First-principles data

Zr3RuO (Cmcm), (110) surface, 12.6 Å film by HSE12 => computed band gap 0.00 eV
(11$\bar{2}$0)-oriented Cu$_2$Hf surface (P6/mmm), t$_{film}$ = 8.4 Å by r²SCAN (remark: doubtful) => electronic DOS in a window of about ±0.2 eV centered on the Fermi energy 0.707 states/eV per atom
Co$_2$Sn$_3$Y$_3$ (P$\bar{1}$), Pb dopant on a Sn site (PbSn) (3-fold site), 1 of 12 replaced by LDA => electronic DOS in a window of about ±0.4 eV centered on the Fermi energy 0.693 states/eV per atom
Mg$_2$S$_4$SeZn$_3$ (Imm2) by PBEsol (remark: without LO-TO splitting) => ω$_{max}$(Γ) 403 cm^-1
Au$_2$TaW$_5$ (P$\bar{4}$m2) by r²SCAN => crystallographic density D$_x$ 19.06 g cm⁻³, nearest-neighbor distance averaged over all atoms 2.604 angstrom, cell parameter a 5.067 angstrom, length of lattice vector c 5.070 angstrom, average distance between W and its 14 nearest neighbours 2.944 angstrom, average distance between Ta and its 14 nearest neighbours 2.951 angstrom
(110)-oriented Au$_4$Si surface (I$\bar{4}$2m), t$_{film}$ = 15.9 Å by HSEsol => electronic DOS in a window of about ±0.2 eV centered on the Fermi energy 0.103 states/eV per atom
Ba$_2$CaS$_4$Sr (Cmmm) by PET-OMat-S (machine-learned potential) => bulk modulus K 45 GPa
CuO$_4$S (P2$_1$/m), 2D sheet, 2 layers thick by r2SCAN+D3(BJ) (remark: not the ground state) => nearest-neighbor distance averaged over all atoms 1.565 angstrom, vertical distance between the top and bottom atoms 7.690 angstrom, average interlayer spacing 4.708 angstrom
(100)-oriented Au$_2$Cu$_4$Pt$_3$ surface (C2/m), t$_{film}$ = 8.0 Å by r²SCAN => vacuum work function 4.85 eV
Au$_2$Nb (P6/mmm), Co dopant on a Nb site (CoNb), 1 of 9 replaced by HSE06 => electronic DOS in a window of about ±0.4 eV centered on the Fermi energy 0.345 states/eV per atom, near-E$_F$ spin polarization -9.44 %, largest on-site spin moment 2.147 μB
(100)-oriented Co$_3$Pt surface (I4/mmm), t$_{film}$ = 3.6 Å by HSE06 (remark: doubtful: it includes the strain energy of another functional's geometry) => surface formation energy 1.80 J/m^2
Au$_3$Cd$_2$Cu$_{10}$La$_6$Sn$_9$ (C2), near configuration by r2SCAN+SOC (remark: doubtful: it includes the strain energy of another functional's geometry) => binding energy E$_b$ of the defect pair (negative for attraction) -0.167 eV
Pd2Cu (I4/mmm) by HSE06 (remark: doubtful: it includes the strain energy of another functional's geometry) => heat of formation -0.16 eV per atom
(001)-oriented O$_4$SeSr surface (I4$_1$/a), t$_{film}$ = 9.1 Å by HSE06 => surface formation energy 0.38 J/m^2
CoPd$_7$ (C2/m), Ru dopant on a Co site (RuCo), 1 of 4 replaced by PBEsol => electronic DOS in a window of about ±0.4 eV centered on the Fermi energy 1.453 states/eV per atom, near-E$_F$ spin polarization -23.92 %, total spin moment m$_s$ of the cell 14.61 μB, largest on-site spin moment 2.196 μB
(100)-oriented Ag$_2$InZn surface (I4/mmm), t$_{film}$ = 8.3 Å by LDA (remark: doubtful: it includes the strain energy of another functional's geometry) => surface formation energy 1.04 J/m^2
BaBiCdPSr (Cmc2$_1$) by SCAN (remark: doubtful: it includes the strain energy of another functional's geometry) => heat of formation -0.99 eV per atom
(110)-oriented GaMg$_4$Zn surface (P4/mmm), t$_{film}$ = 6.9 Å by vdW-DF-C09 (remark: doubtful) => electronic DOS in a window of about ±0.2 eV centered on the Fermi energy 0.456 states/eV per atom
AlTi$_7$ (Fm$\bar{3}$m), Si dopant on an Al site (SiAl), 1 of 4 replaced by r2SCAN+D3(BJ)-ATM => substitutional energy -0.76 eV
In$_3$Se$_2$ (Fdd2), neutral Se self-interstitial (Se$_{\mathrm{i}}$), supercell of 30 atoms by N12 => electronic DOS in a window of about ±0.4 eV centered on the Fermi energy 0.274 states/eV per atom
Ge$_2$Te$_3$ (P$\bar{3}$1m), 2D sheet, thickness 1 layer by rVV10 => computed band gap 0.00 eV
Mo$_3$SSe$_7$W (P3m1), neutral Se self-interstitial (Se$_{\mathrm{i}}$), relative to the pure elements, supercell of 36 atoms by HSE06 (remark: doubtful: it includes the strain energy of another functional's geometry) => formation enthalpy 2.27 eV
(010)-oriented AgBa$_6$Mg$_5$ surface (Cmmm), t$_{film}$ = 9.0 Å by AM05 => vacuum work function 1.40 eV
InPd$_7$, thin film exposing the (100) face, approximately 8 Å thick by r²SCAN => electronic DOS in a window of about ±0.2 eV centered on the Fermi energy 1.188 states/eV per atom
B$_2$Ti$_3$ (P4/mbm), vanadium dopant on a Ti site (12-fold site), 1 of 18 replaced by r²SCAN => electronic DOS in a window of about ±0.4 eV centered on the Fermi energy 0.906 states/eV per atom
(10$\bar{1}$1)-oriented F$_6$Mn$_2$Sr surface (P$\bar{3}$1m), t$_{film}$ = 10.5 Å by optB88-vdW (remark: doubtful: it includes the strain energy of another functional's geometry) => surface formation energy 0.66 J/m^2
S$_7$TaTeW$_3$ (P1) by HSE06+D3(BJ) (remark: doubtful) => electronic DOS in a window of about ±0.4 eV centered on the Fermi energy 0.195 states/eV per atom
HgRb$_2$SnTe$_4$ (I$\bar{4}$2m) by PBEsol => cell parameter a 8.754 angstrom, length of lattice vector c 7.369 angstrom [experiment: a = 8.766, c = 7.353 Å (100 K, diffraction)]
SrGe2O5 (P-1), neutral Sr vacancy, 48-atom cell by r2SCAN+rVV10 => total spin moment m$_s$ of the cell 2 μB, largest on-site spin moment 0.708 μB
SiTe2, neutral Si vacancy in a sheet, 24-atom cell by HSE12 => electron affinity χ 3.45 eV
(110)-oriented CuIn$_2$Pd$_3$ surface (P4/mmm), t$_{film}$ = 4.6 Å by r²SCAN => nearest-neighbor distance averaged over all atoms 2.655 angstrom, geometric slab thickness excluding atomic radii 2.745 angstrom, minimum distance between any two atoms 2.534 angstrom
AsSc$_2$Se (P6$_3$/mmc), vanadium dopant on a Sc site, 1 of 16 replaced by PBEsol => electronic DOS in a window of about ±0.4 eV centered on the Fermi energy 0.415 states/eV per atom, near-E$_F$ spin polarization -0.81 %, total spin moment m$_s$ of the cell 1.636 μB, largest on-site spin moment 1.807 μB